Calculated properties

Calculations on the (11-20) surface of InAl3As3Sb [P3m1] (4.2 Å film) with DFT-PBEsol yield a calculated minimum vertical band gap of 1.830 eV. Calculations on ordered Mg0.5Cd0.5Se0.5Te0.5 [R3m] with DFT (LDA) yield a calculated minimum vertical band gap of 0.800 eV. With DFT-HSE06, we obtain for KCuCl2 [R-3m] a calculated minimum vertical band gap of 5.150 eV. With DFT-HSE06, we obtain for BaTiS4 [C2/c] a calculated minimum vertical band gap of 2.467 eV. Calculations on a (001)-oriented surface of Sc2Se3 [Fddd] (thickness t = 22.8 Å) with r2SCAN+D3(BJ) yield a calculated minimum vertical band gap of 1.185 eV. When bulk Sc2Se3 (Fddd) is measured, the band gap is 2.13 eV. Calculations on Cs2CaI4 [I4/mmm] with DFT-PBEsol yield a calculated minimum vertical band gap of 3.733 eV. With N12, we obtain for a (100)-oriented surface of ordered ZnS0.6Se0.4 [Imm2] (thickness t = 5.8 Å) a calculated minimum vertical band gap of 2.499 eV. Calculations on the (001) surface of LiO [Pnma] (15.4 Å film) with rVV10 yield a calculated minimum vertical band gap of 2.433 eV. Experimentally, bulk LiO (P63/mmc) has an optical gap of 3.0 eV (powder, 295 K, UV/Vis diffuse reflectance). Calculations on P2WO8 [P-3m1] with DFT-r2SCAN yield a calculated minimum vertical band gap of 2.158 eV. With DFT (LDA), we obtain for a 2D sheet of BiSbSe2Te [R3m] (1L) a calculated minimum vertical band gap of 1.106 eV. As measured, bulk BiSbSe2Te (tetradymite solid solution, R-3m) has a band gap of 0.3 eV (77 K, scanning tunneling spectroscopy). Calculations on CoVO4 [C2/m] with HISS yield a calculated minimum vertical band gap of 4.083 eV and a hole effective mass m_h* harmonically averaged over directions of 3.282 m₀. With HISS, we obtain for a (100)-oriented surface of ordered In0.5Ga0.5As [P-4m2] (thickness t = 18.7 Å) a calculated minimum vertical band gap of 1.373 eV. When bulk In0.5Ga0.5As (alloy, F-43m) is measured, the band gap is 0.81 eV. Calculations on a (010)-oriented surface of Cd3S2Se [Fdd2] (thickness t = 18.8 Å) with DFT-HSE06 yield a calculated minimum vertical band gap of 2.143 eV. With DFT-PBEsol, we obtain for a (001)-oriented surface of cristobalite-type GeO2 [P41212] (thickness t = 9.0 Å) a calculated minimum vertical band gap of 2.159 eV. Experiment gives bulk GeO2 (rutile, P42/mnm) a band gap of 4.68 eV (10 K, optical absorption). With HSE12, we obtain for a (100)-oriented surface of MgPbSe2 [C2/m] (thickness t = 10.1 Å) a calculated minimum vertical band gap of 1.287 eV. Calculations on La2PbI2 [P-3m1] with HISS+SOC yield a calculated minimum vertical band gap of 0.653 eV. Calculations on the (001) surface of Ba2MgO3 [C2/c] (12.5 Å film) with DFT-HSE06 yield a calculated minimum vertical band gap of 3.845 eV. With HISS, we obtain for the (100) surface of BaS3 [Aea2] (13.7 Å film) a calculated minimum vertical band gap of 2.700 eV. In the lab, BaS3 (P-421m) shows an optical gap of 2.6 eV (give or take 0.1, at room temperature, from a Tauc plot of transmittance, on a polycrystalline film). Calculations on a (11-20)-oriented surface of ordered Cd0.5Zn0.5S0.75Te0.25 [R3m] (thickness t = 4.0 Å) with DFT-r2SCAN yield a calculated minimum vertical band gap of 2.835 eV. Calculations on the (11-20) surface of CsTlTe [P3m1] (7.5 Å film) with DFT-HSE06 yield a calculated minimum vertical band gap of 1.721 eV. Calculations on a (11-20)-oriented surface of ordered Ga0.75Al0.25P0.75Sb0.25 [R3m] (thickness t = 9.9 Å) with DFT-HSE06 yield a calculated minimum vertical band gap of 1.540 eV. With HSEsol, we obtain for a thin film exposing the (010) face of Ag2AlF5 (~14 Å thick, indexed on the ordered crystal's axes, outermost F replaced by H) a calculated minimum vertical band gap of 2.863 eV. Calculations on a (010)-oriented surface of La4N2O3 [C2/m] (thickness t = 3.7 Å) with DFT-HSE06 yield a calculated minimum vertical band gap of 2.212 eV. With SCAN, we obtain for a sheet of PtS2 [R-3m] (2 layers) a calculated minimum vertical band gap of 1.890 eV.